According to r2SCAN, RuIr₂Ga₄Sn (space group #118) has a magnetic moment of 0.00 μB/atom. According to r2SCAN+rVV10, CaF₂ (space group #189) has a bulk modulus of 103 GPa. As measured, CaF2 (Fm-3m) has a bulk modulus of 86 GPa (from single-crystal elastic constants). According to r2SCAN, BaAl₂Ge₂ (space group #62) has a volume of 24.1 Å³/atom. In experiments on BaAl2Ge2 (Pnma), the volume is 23.98 Å³/atom (diffraction). According to r2SCAN, Mo19N27 (space group P31m) has a shear modulus of 208 GPa and a Young's modulus of 517 GPa. According to r2SCAN, Ga2MoO6 (space group Pbcn) has a shear modulus of 51 GPa and a Young's modulus of 142 GPa. According to r2SCAN+rVV10, CsNaHf₂Ta₃₂Bi₄ (space group #99) has a volume of 20.2 Å³/atom. At the r2SCAN+rVV10 level, CsK₃Si₂As₄ (space group #12) shows a bulk modulus of 23 GPa. At the r2SCAN+rVV10 level, CsHfTe2 (space group R-3m) shows a magnetic moment of 0.00 μB/atom. According to r2SCAN+rVV10, Y2Se2S (space group Pnma) has a volume of 23.3 Å³/atom. At the r2SCAN level, ZnPtO₃ (space group #148) shows a volume of 10.8 Å³/atom. According to r2SCAN+rVV10, sulphotsumoite (Bi₃Te₂S) has a volume of 32.4 Å³/atom. At the r2SCAN level, RbNaTlGaF6 (space group F-43m) shows a formation energy of -2.86 eV/atom. According to r2SCAN+U, CrMoO₄ (space group #14) has a volume of 10.6 Å³/atom. At the r2SCAN+rVV10 level, Pb₂BiTe₄ (space group #166) shows a formation energy of -0.30 eV/atom. At the r2SCAN level, KAl11O17 (space group P63/mmc) shows a volume of 10.6 Å³/atom. According to r2SCAN, LaErO₃ (space group #156) has a shear modulus of 33.6 GPa and a Young's modulus of 93 GPa. At the r2SCAN level, LiAlC (space group #166) shows a volume of 10.3 Å³/atom. According to r2SCAN, Ti5Si3Te (space group C2/c) has a volume of 16.3 Å³/atom. According to r2SCAN+rVV10, ZrBe₂ (space group #191) has a density of 4.45 g/cm³, a cohesive energy of 4.77 eV/atom and a states at Fermi level of 0.557 per eV per atom. As measured, it has a density of 4.429 g/cm³ (X-ray density). At the r2SCAN+rVV10 level, LiNiSn (space group P63/mmc) shows a formation energy of -0.30 eV/atom. At the r2SCAN+rVV10 level, CsBa₄Ge₅ (space group #63) shows a volume of 33.6 Å³/atom. According to r2SCAN, LaMgSiO4F (space group C2/c) has a volume of 12.2 Å³/atom. At the r2SCAN+rVV10 level, a (112̄4)-oriented CaCuP surface (space group #194) shows a surface energy of 1.21 J/m2. At the r2SCAN+rVV10 level, Zr₅InB₈Bi (space group #156) shows a volume of 13.2 Å³/atom. At the HSE06 level, B₇O₂N₅F₂ (space group #4) shows a theoretical least direct gap of 6.12 eV. At the the study of a defect (r2SCAN, against HSE06's band edges) level, Hᵢ in wurtzite BP shows a defect's formation energy in mid-gap, under the growth that favours it of 3.42 eV. At the r2SCAN+rVV10, against HSE06's band edges level, Li on Mg's site in Mg2ZnCrN4 (space group I-42m) shows a defect's acceptor level, above the valence-band top of 0.35 eV and a defect's deepest level, from the nearer band edge of 0.35 eV. At the r2SCAN level, Mg5Ag9 (space group Pmma) shows a shear modulus of 17 GPa and a Young's modulus of 47 GPa. At the r2SCAN level, a (112)-oriented LaAgAl₃ surface (space group #107) shows a surface energy of 1.15 J/m2. At the PBEsol level, PdIn₇V₇O₂₈(SO₄) (space group #1) shows a volume of 13.4 Å³/atom. According to HSE06, Sc₄Zr₃O₁₂ (space group #148) has a magnetic moment of 0.00 μB/atom. According to r2SCAN, CaGa₂Sb₂ (space group #166) has a magnetic moment of 0.00 μB/atom.